DFT results

Calculations on the (11-20) surface of wurtzite ZnS (space group P6_3mc) (5.8 Å thin film) with HSE06@PBE yield an ionization potential of 7.07 eV. As measured, ZnS (phase not stated) has an ionisation energy of 7.6 eV.
Calculations on the (11-20) surface of SiSn (space group P3m1) (6.4 Å film, hydrogen-capped) with GGA-PBEsol yield an ionization potential of 4.71 eV.
Calculations on the (11-20) surface of CuPt-ordered GaAlAs2 (space group R3m) (8.0 Å thin film) with GGA-PBE yield an ionization potential of 5.19 eV.
With GGA-PBEsol, we obtain for the (010) surface of In2AlPSb2 (space group Imm2) (11.0 Å film) an ionization potential of 4.53 eV.
With r2SCAN meta-GGA, we obtain for a sheet of CrI3 an ionization potential of 5.99 eV.
With r2SCAN meta-GGA, we obtain for the (11-20) surface of Ga4AlP5 (space group R3m) (7.7 Å thin film) an ionization potential of 5.69 eV.
With GGA-PBEsol, we obtain for the (11-20) surface of Y2CoAgBi2 (space group R3m) (9.3 Å thin film) an ionization potential of 3.69 eV.
Calculations on the (100) surface of HfTiO4 (space group P-421m) (7.1 Å film) with AM05 yield an ionization potential of 7.38 eV.
Calculations on the (100) surface of SrSbBr (space group Fdd2) (6.2 Å thin film) with GGA-PBE (remark: doubtful: the cells may differ in a second way, such as a distortion that only some of them made, so their differences needn't come from the stated change) yield an ionization potential of 4.14 eV.
Calculations on the (010) surface of Sc2InAlN4 (space group C2/m) (4.8 Å thin film) with GGA-PBE yield an ionization potential of 3.82 eV.
Calculations on the (11-20) surface of Al2PAs (space group R3m) (7.9 Å thin film) with GGA-PBE yield an ionization potential of 5.55 eV.
Calculations on the (11-20) surface of Mg2AsCl (space group R3m) (4.4 Å thin film) with RPBE yield an ionization potential of 5.36 eV.
Calculations on the (100) surface of rutile TiO2 (space group P4_2/mnm) (6.9 Å thin film) with GGA-PBEsol yield an ionization potential of 7.82 eV. When TiO2 (P42/mnm) is measured, the ionisation energy is 7.67 eV (single crystal, (110) face, UPS work function plus XPS valence-band edge).
With GGA-PBE, we obtain for the (010) surface of MgCdZn2Te4 (space group Cm) (6.7 Å thin film) an ionization potential of 5.35 eV.
With RPBE, we obtain for the (010) surface of β-PtI2 (space group P2_1/c) (17.0 Å thin film) an ionization potential of 5.39 eV.
Calculations on a freestanding sheet of BN (space group P-6m2) (4L) with HSE06 hybrid DFT (remark: doubtful) yield an ionization potential of 6.60 eV.
Calculations on the (001) surface of rocksalt KI (7.0 Å thin film) with GGA-PBEsol yield an ionization potential of 5.81 eV. As measured, KI (Fm-3m) has an ionisation energy of 7.3 eV (photoemission threshold).
Calculations on the (110) surface of alpha-CuInSe2 (6.2 Å thin film) with GGA-PBE yield an ionization potential of 5.16 eV. Experimentally, CuInSe2 (I-42d) has an ionisation energy of 5.65 eV (single crystal, (011) face, photoelectron spectroscopy).
Calculations on a freestanding sheet of InBr (space group Cmcm) (2L) with rev-vdW-DF2 yield an ionization potential of 4.64 eV.
Calculations on the (010) surface of Sn2GeSeTe2 (space group P2_1/m) (4.3 Å thin film) with HSE06@PBE yield an ionization potential of 4.96 eV.
Calculations on the (010) surface of MgZn2O3 (space group Imm2) (14.7 Å thin film) with r2SCAN meta-GGA yield an ionization potential of 6.26 eV.
With GGA-PBE, we obtain for the (100) surface of Cd2ZnS3 (space group C2) (12.0 Å thin film) an ionization potential of 6.03 eV.
Calculations on the (100) surface of rutile MgF2 (4.7 Å thin film) with GGA-PBE yield an ionization potential of 9.43 eV.
With MS2, we obtain for a sheet of Sb2AsClBr2 (space group Pmn21) (2 layers) (remark: doubtful: the cells may differ in a second way, such as a distortion that only some of them made, so their differences needn't come from the stated change) an ionization potential of 5.58 eV.
With HSE06@PBE, we obtain for the (11-20) surface of InAlN2 (space group R3m) (6.7 Å thin film) an ionization potential of 6.07 eV.
With DFT-LDA, we obtain for the (11-20) surface of Ga2AlAs2Sb (space group P3m1) (8.2 Å film) an ionization potential of 5.12 eV.
Calculations on the (010) surface of MgPbS2 (space group Pmmn) (14.2 Å thin film) with GGA-PBE yield an ionization potential of 4.67 eV.
Calculations on the (10-10) surface of wurtzite SiC (13.3-Å-thick slab passivated with hydrogen) with DFT-LDA yield an ionization potential of 5.11 eV.
With GGA-PBE, we obtain for the (10-10) surface of Ga3Al3As2PSb3 (space group P31m) (12.5 Å thin film) an ionization potential of 4.71 eV.
Calculations on the (11-20) surface of Al2GaP2As (space group P3m1) (3.9 Å thin film) with PW91 yield an ionization potential of 5.78 eV.
Calculations on the (10-10) surface of LiSbTe2 (space group P-3m1) (7.4 Å film) with optB88-vdW yield an ionization potential of 5.26 eV.
With PBE+D3, we obtain for a sheet of Li2TeO3 (space group C2/c) (1 layer) an ionization potential of 5.43 eV.